Simulation summary

Crystal  Space group  Case  Method  Remark  Result  experiment
Si5 Sn7  P3m1  -  GGA-PBEsol  -  volume per atom 28.0 Å³/atom  -
alpha-Ti  P63/mmc  +1.5% uniaxial strain along [1-100], other dimensions held  r²SCAN  without LO-TO splitting  highest phonon wavenumber at q = 0 (without LO–TO splitting) 163 cm^-1  -
Hf1 O6 Pb1 Sr2  P4/mmm  -  HSE  -  calculated minimum vertical band gap 2.318 eV  -
magnesium metagermanate (MgGeO₃)  P4mm  P = 1.5 GPa  DFT-LDA  -  volume per atom 10.9 Å³/atom  MgGeO3 (C2/c) at ambient pressure: volume 10.88 Å³/atom (293 K, diffraction)
In2GaAl3N6  P31m  P31m order with 67% unlike pairs  PET-MAD-S 1.6+D3(BJ) (machine-learned potential)  -  volume per atom 12.1 Å³/atom  -
Al1 As5 In4 P1 Sb1  Cm  -  GGA-PBE  -  average distance from the Sb site to its 4 nearest neighbors 2.816 angstrom  -
Au1 Co1 Sn8  C222  -  RPBE  -  calculated band-gap energy 0.00 eV  -
Au2 In3 Sb1  R3m  (0001) biaxial strain, ε = -1%  GGA-PBE  -  volume per atom 25.3 Å³/atom  -
Nb1 S2 Se2 Ta1  P3m1  -  PBE+D3(BJ)  -  lattice parameter a 3.364 angstrom; unit-cell edge length c 12.26 angstrom; ρ 6.854 g/cm^3; mean nearest-neighbor separation 2.506 angstrom; shortest center-to-vertex distance in the S coordination polyhedron 2.454 angstrom; longest S bond length in the first coordination shell 2.462 angstrom  -
layered perovskite KLaTiO₄  -  -  GGA-PBEsol  -  lattice parameter a 3.819 angstrom; unit-cell edge length c 13.42 angstrom; ρ 4.921 g/cm^3; mean nearest-neighbor separation 2.110 angstrom; shortest center-to-vertex distance in the K coordination polyhedron 2.712 angstrom; longest K bond length in the first coordination shell 2.760 angstrom  a = 3.841, c = 13.47 Å (298 K, diffraction)
P1 Pb1 Sr1  P6̄m2  P = 2 GPa  PET-OMat-S (machine-learned potential)  -  volume per atom 28.4 Å³/atom  -
Cd2 S3 Se1 Zn2  P3m1  (0001) biaxial strain, ε = +3%  PET-OMAD-S (machine-learned potential)  -  volume per atom 23.5 Å³/atom  -
B1 In1 P2  R3m  (0001) biaxial strain, ε = -3.6%  GGA-PBEsol  -  D(E) averaged from about 0.2 eV below to about 0.2 eV above EF 0.226 states/eV per atom; average Fermi velocity 4.648 10⁵ m/s  -
Ge1 Hf1 N8 Si4  Pm  -  GGA-PBE  -  E_form -0.86 eV atom⁻¹  -
F4 Na1 P1  R3̄m  -  PET-MAD-S 1.6+D3(BJ) (machine-learned potential)  without LO-TO splitting  highest phonon wavenumber at q = 0 (without LO–TO splitting) 448 cm^-1  -
diplatinum silicide (Pt₂Si)  P6̄2m  P = 5 GPa  GGA-PBEsol  -  lattice parameter a 6.456 angstrom; unit-cell edge length c 3.509 angstrom; ρ 16.45 g/cm^3; mean nearest-neighbor separation 2.415 angstrom  Pt2Si (hP9, P-62m) at ambient pressure: a = 6.43 Å; Pt2Si (β, Fe2P type, P-62m) at ambient pressure: density 16.271 g/cm³ (X-ray density)
Cd1 Ga4 O8 Zn1  F4̄3m  -  GGA-PBEsol  -  softest optical mode frequency at q = 0 (negative if unstable) 125.8 cm^-1; average high-frequency dielectric constant 4.389; polarization-averaged long-wavelength refractive index 2.095; birefringence Δn (ne − no) 0.000  -
TaO2F  P42/mmc  -0.8% biaxial strain in the (100) plane  GGA-PBEsol  -  volume per atom 14.8 Å³/atom  -
SnBi2Te4  I-4m2  +1% uniaxial strain along [001]  HSEsol  -  calculated band-gap energy 0.00 eV  -
S1 Se6 Zn7  Imm2  -  PBE0  -  calculated minimum vertical band gap 3.181 eV  -
benitoite-type barium zirconium silicate  -  -  GGA-PBE  -  E_form -3.05 eV atom⁻¹  -
Rb4PCl  P-6m2  -  GGA-PBEsol  doubtful: the gap is so narrow that the bands may be crossed or inverted  calculated minimum vertical band gap 0.380 eV  -
Al2 Ga1 N6 Sc3  Cm  -  r²SCAN  -  average distance from the Ga site to its 4 nearest neighbors 2.011 angstrom  -
Hf1 O6 Si2  C2  -  GGA-PBE  -  E_form -2.99 eV atom⁻¹  -